Simulation summary

* strontium pyrotantalate in Cmc2_1: r2SCAN calculated direct band gap 3.50 eV [lab value: Sr2Ta2O7 (Cmcm): band gap = 4.6 eV]
* K8HC13O(OH)7 in P-1: r2SCAN+rVV10 G 21 GPa, elastic modulus (E) 52 GPa
* Mg3W4Se4S4Cl6 in P3: r2SCAN+rVV10 calculated E_gap 1.94 eV
* Y2MnIrO6 in P2_1/c: HSE06 calculated E_gap 2.04 eV
* Li6InN3 in Cc: G0W0@r2SCAN (with r2SCAN's spin-orbit coupling added) calculated direct bandgap Eg,dir (G0W0 with SOC) 2.96 eV, calculated minimum direct gap minus fundamental gap from G0W0 with spin-orbit coupling 0.00 eV
* Os4ZnAl6Si in P1: r2SCAN calculated direct band gap 0.95 eV
* Na8Ag3Cd in P422: r2SCAN+rVV10 crystallographic density Dx 3.18 g/cc, formation energy ΔEcp relative to the most competing phases 43 meV per atom, cohesive energy per atom 1.65 eV/atom, electronic density of states at the Fermi level N(EF) 0.34 per eV per atom
* Ta2Fe3Co4Pd9 in P4/mmm: r2SCAN ΔEf -0.14 eV/atom
* Ba2NbN3 in C2/c: HSE06 average volume per atom 20.1 Å^3/atom
* Ni2Pd5O12 in P2/m: r2SCAN+U ΔEf -0.66 eV/atom
* La2AlRhO6 in P2_1/m, (100) face: r2SCAN surface energy per unit area 1.59 J/m2
* GaAlCl6 in P-31m: r2SCAN+rVV10 ΔEf -1.61 eV/atom
* PbIn15O24 in P2: HSE06 total magnetic moment per atom 0.00 μB/atom
* KBa5SiAsO2 in Pmc21: r2SCAN+rVV10 crystallographic density Dx 4.84 g/cc, formation energy ΔEcp relative to the most competing phases 43 meV per atom, cohesive energy per atom 4.15 eV/atom
* BaLa2GeSe2 in Pmma: r2SCAN+rVV10 G 32 GPa, elastic modulus (E) 81 GPa
* SbTe2 in C2/m, interstitial H (H_i): the study of a defect (r2SCAN+rVV10, against HSE06's band edges) mid-gap defect formation energy in the most favourable chemical-potential limit 1.43 eV